First-principles data

1. M-Nb2O5 (I4/mmm), -1% uniaxial strain along [110]: CHGNet 0.3.0 (machine-learned potential) V/N 15 Å^3/atom [measured: unstrained Nb2O5 (I4/mmm): volume = 14.29 Å³/atom (diffraction)]